We ran r2SCAN on Sn₃Sr₅ (space group I4/mcm) and found that its surface energy γ of the lowest-energy face in its most stable termination is 0.58 J m⁻².

When bismuth metasilicate (space group Cmc2₁) is calculated with r2SCAN, the incompressibility is 75 GPa. As measured, Bi2SiO5 (monoclinic ferroelectric, Cc) has a bulk modulus of 69 GPa (300 K, high-pressure synchrotron powder XRD).

When Pt₈Y₃Rb (space group R3m) is calculated with r2SCAN, the V/N is 19.1 Å³ per atom.

We ran r²SCAN+rVV10 on ordered In₀.₅Al₀.₅N (space group P3m1) and found that its V/N is 12.8 Å³ per atom.

When Li2GeS3 (space group Cmc21) is calculated with r2SCAN, the degree of flatness of the equilibrium particle shape is 1.241, the relative area of the most exposed facet family in the Wulff construction is 35 %, the ⟨γ⟩_Wulff is 0.38 J m⁻² and the ΔEf (5 nm particle) is -0.964 eV atom⁻¹.

We ran r²SCAN+rVV10 on the (110) surface of K2ZnGeTe4 (space group I-42m) and found that its valence band maximum below the vacuum level is 3.26 eV.

When Pd6CuSn2 (space group C2/m) is calculated with r2SCAN, the theoretical density is 11.08 g/cc, the energy relative to competing phases is 26 meV atom⁻¹, the atomization energy per atom is 4.31 eV atom⁻¹ and the density of states at the Fermi level is 0.36 per eV per atom.

We ran HSE06 on Mo₈Eu₄RbCs₃O₃₂ (space group C2) and found that its theoretical Eg is 3.14 eV.

When the point defect V(La) (q = 0) in In₂PdLa (space group Cmcm) is calculated with r2SCAN, the change in total supercell magnetisation on introducing a vacancy is 0.00 μB.

When the (311̄) facet of Sn₂Zn₂As₃P (space group C2) is calculated with r2SCAN (remark: may be polar), the γ_surf is 0.79 J m⁻².

When the point defect Pᵢ in Ga₂Mg₆La (space group P4/mmm) is calculated with r2SCAN, the binding energy (BE) of one additional P atom is 0.58 eV, the ΔV on adding one P atom is 25.8 Å^3 and the Δμ_tot of the cell upon incorporation of a single P atom is 0.00 μB.

We ran HSE06 on ThB₄O₈ (space group C2/c) and found that its theoretical Eg is 6.95 eV.